compound	symmetry	system	measured	theory	remark	result
ordered In0.875Ga0.125N	P3m1, trigonal	neutral In monovacancy (V_In) (site 1 of 7), 48-atom cell	-	SCAN	doubtful: the moment doesn't fit the electron count, so bands are partly filled on this k-mesh	net spin moment of the cell 3.117 μB; largest spin moment on one atom 0.542 μB
lanthanum diantimonide (LaSb2)	Cmce, orthorhombic	(110) face, 6.6 Å film	-	WC	-	density of states within about 0.2 eV of the Fermi level 0.396 states/eV per atom
BiSbSeTe2	P1	-	-	PBE+D3(BJ)	-	lattice constant a 4.243 Å; lattice constant b 7.330 Å; lattice constant c 10.24 Å
indium (In)	Cmce, orthorhombic	(001) face, 10.1 Å film	-	GGA-PBEsol	-	mean distance to the nearest neighbour 2.983 Å; distance between the film's outermost nuclei 7.904 Å; shortest distance between two atoms 2.959 Å
WMoS2Se2	Pm	sheet, 1 layer	WMoS2Se2 (alloy, P63/mmc): optical gap 1.74 eV (nanostructure, UV-Vis absorbance)	vdW-DF	-	calculated smallest direct gap 1.702 eV
Hf5N8Nb3	P2/m, monoclinic	neutral Nb antisite on the Hf site (Nb_Hf) (site 2 of 3), 32-atom cell	-	GGA-PBE	-	mean outward shift of the defect site's first shell of neighbours 0.024 Å; largest shift of a host atom 0.144 Å
AsBrTa	R3m, rhombohedral	-	-	PBE+rVV10L	-	calculated band gap 0.00 eV
TiO2(B)	C2/m	(110) surface, 7.1 Å film	TiO2 (phase not stated): electron affinity 4.8 eV (single crystal, (110) face, derived from measured work function minus bulk Fermi level depth, UPS and conductivity)	GGA-PBEsol	-	electron affinity 4.50 eV
rock-salt lanthanum phosphide	Fm-3m, cubic	(110) face, 12.7 Å film	-	GGA-PBEsol	-	surface energy 1.28 J/m2
CrSe8Ta3	-	nanosheet	-	r2SCAN meta-GGA	-	density of states within about 0.4 eV of the Fermi level 0.293 states/eV per atom; spin polarisation near the Fermi level -23.55 %; largest spin moment on one atom 2.261 μB
AlAsNiPt	Pmn21, orthorhombic	-	-	GGA-PBE	-	density of states within about 0.2 eV of the Fermi level 0.318 states/eV per atom
ordered GaP0.5Sb0.5	Pmn21, orthorhombic	(100) face, 8.3 Å film	-	PBE+D3	-	electron affinity 3.78 eV
AlCoCuRu	I-4m2, tetragonal	-	-	GGA-PBEsol	-	density of states within about 0.4 eV of the Fermi level 0.966 states/eV per atom; spin polarisation near the Fermi level -22.52 %; largest spin moment on one atom 1.218 μB
ordered ZnSe0.4Te0.6	R3m, rhombohedral	-	-	GGA-PBEsol	-	bulk modulus 55 GPa
L12 PdPt3	-	(111) face, 4.6 Å film	-	GGA-PBE	-	surface energy 1.52 J/m2
ordered Cs0.5Rb0.5Ag2I3	Amm2, orthorhombic	-	-	r2SCANh	-	calculated widest gap near the Fermi level 3.389 eV; calculated gap between filled and empty levels 3.389 eV
palladium thiophosphate (Pd3P2S8)	P-3m1, trigonal	nanosheet, 1 layer	-	vdW-DF	-	electron affinity 4.50 eV
CdMgO3Zn	P3m1, trigonal	-	-	GGA-PBEsol	-	mean electron effective mass 0.16 m_e
Cu3Sn	P63/mmc	Co substituting for Cu, 5.56% Co	-	DFT-LDA	doubtful	net spin moment of the cell 0.002 μB; largest spin moment on one atom 0.001 μB
ordered Sc0.5In0.5N	P4/mmm, tetragonal	neutral N monovacancy (V_N) (next to 4 In and 2 Sc), 32-atom cell, from the pure elements	-	DFT-LDA	doubtful: it includes the strain energy of another functional's geometry	formation energy 2.13 eV
Mg4S2SeTe	P3m1	(11-20) surface, 4.2 Å film	-	HSE06 hybrid DFT	-	ionization energy 6.78 eV
Pb2S2SnTe	P3m1, trigonal	F-on-S substitution (F_S) (next to 6 Pb), 1 in 8	-	GGA-PBE	-	lattice constant a 4.325 Å; lattice constant c 10.56 Å; mean distance from the doped site to its 6 nearest neighbours 3.016 Å; change in volume per atom -2.021 %
wulfenite (lead molybdate)	-	(001) face, 15.4 Å film	-	GGA-PBE	-	surface energy 0.22 J/m2
ordered Li2S0.5Se0.5	R-3m, rhombohedral	(11-20) face, 8.3 Å film	-	revTPSS	-	ionization energy 5.32 eV
AlCo2Ni	I4/mmm, tetragonal	(100) face, 5.3 Å film	-	SevenNet-l3i5 (machine-learned potential)	-	surface energy 2.17 J/m2
ordered Al0.25Ga0.75N	P3m1, trigonal	neutral Ga monovacancy (V_Ga) (site 2 of 3), 32-atom cell, from the pure elements	-	GGA-PBEsol	-	formation energy 7.41 eV
Al2Pd3	I4/mmm	-	-	r2SCAN meta-GGA	-	density of states within about 0.2 eV of the Fermi level 0.313 states/eV per atom
ordered Mg0.5Zn0.5O	Cm, monoclinic	neutral O monovacancy (V_O) (site 8 of 8), 32-atom cell	-	GGA-PBE	-	mean outward shift of the defect site's first shell of neighbours -0.133 Å; largest shift of a host atom 0.263 Å
AuCu2Sc3Si3	Amm2, orthorhombic	-	-	vdW-DF2	-	formation energy -0.54 eV/atom
Mg2Si2Zn	P2/c, monoclinic	-	-	GGA-PBE	doubtful: it includes the strain energy of another functional's geometry	formation energy 0.10 eV/atom
ordered Mg0.2Zn0.8O	Cm, monoclinic	neutral Zn monovacancy (V_Zn) (site 3 of 4), 30-atom cell	-	GGA-PBE	-	net spin moment of the cell 2 μB; largest spin moment on one atom 0.245 μB
CdI2-type platinum dioxide	-	-	-	vdW-DF-C09	-	volume 11.1 Å³/atom